compound	symmetry	system	theory	result	experiment
MgBeHg4Se6	No. 156	-	SevenNet-0 (machine-learned potential)	shear modulus (VRH average) 11.60 GPa; VRH Young's modulus 32.09 GPa; C11 59.44 GPa; C12 37.42 GPa; C13 35.00 GPa; C33 84.10 GPa	-
lonsdaleite Ge	-	-	Tersoff (force field)	average volume per atom 22.6 Å^3/atom	Ge (Fd-3m): volume 22.64 Å³/atom (298 K, diffraction)
Zn7HgSe7Te	P3m1	+2% uniaxial strain along [0001]	PET-OMat-S (machine-learned potential)	total energy per atom referenced to zero strain 2.656 meV per atom; uniaxial stress σ (positive in tension) 1.686 GPa	-
Mg5Zn3S8	Pm	-	r2SCAN	computed band gap 3.40 eV	-
TlKS	Pnma	-	SCAN	computed band gap 1.50 eV	-
Pb2Zn3S5	No. 160	-	optB88-vdW	computed minimum direct band gap 1.074 eV	-
K2SnAs2	Ibam	-	PBEsol	average electron effective mass 0.16 m_0	-
BaSr2MgTe4	No. 65	P2/m order with 62% unlike pairs	r2SCAN	average volume per atom 36.2 Å^3/atom	-